Simulation summary

MACE-MPA-0 (machine-learned potential) gives C1 N4 Si2 (P21/m) (uniaxial strain ε = -1% along [010]) a total energy per atom referenced to zero strain of 1.151 meV per atom and a uniaxial stress (+ tensile, − compressive) of -3.998 GPa.

r2SCAN+rVV10 predicts that Sn2S3Se (P3m1) (on the lattice of W2S3Se) has a DOS within ~0.2 eV of EF of 0.431 states/eV per atom.

HSE06@PBE gives antifluorite Li2Te a theoretical E_gap of 3.13 eV.

PBE gives Cd1 Pb1 S1 Te1 (P4/mmm) (at 1 GPa) a DOS within ~0.2 eV of EF of 0.146 states/eV per atom.

PBE predicts that TmV2Sn2 (Pbcm) has a formation energy of -0.10 eV atom⁻¹.

r2SCAN+rVV10 gives Hf1 Te2 (P63/mmc) a theoretical E_gap of 0.00 eV.

MACE-MPA-0 (machine-learned potential) gives AuZn2Ga2 (Ccc2) (remark: doubtful: it relaxed to a cell whose proportions differ from the given one's by over 8%) a volume per atom of 18.3 Å^3/atom.

vdW-DF-C09 predicts that Cu2 Zn1 (I4/mmm) (remark: doubtful: it relaxed to a cell whose proportions differ from the given one's by over 8%) has a volume per atom of 11.9 Å^3/atom.

GFN1-xTB (tight binding) gives C1 Si1 (P3m1) (-0.75% (0001) biaxial strain) a total energy per atom referenced to zero strain of 1.977 meV per atom and an avg. in-plane stress (+ = tension) of -3.785 GPa.

r2SCAN gives γ-InSe a theoretical E_gap of 0.69 eV. Measurements on it find a band gap of 1.22 eV (modulated reflectance at room temperature).

GLLB-SC gives SnPb4SSe4 (C2/m) (remark: doubtful) an effective mass of electrons of 0.13 mₑ.

PBE+D3(BJ) predicts that F2 Na5 P1 (P4/mmm) (at 9 GPa) (remark: doubtful) has a DOS within ~0.2 eV of EF of 0.110 states/eV per atom.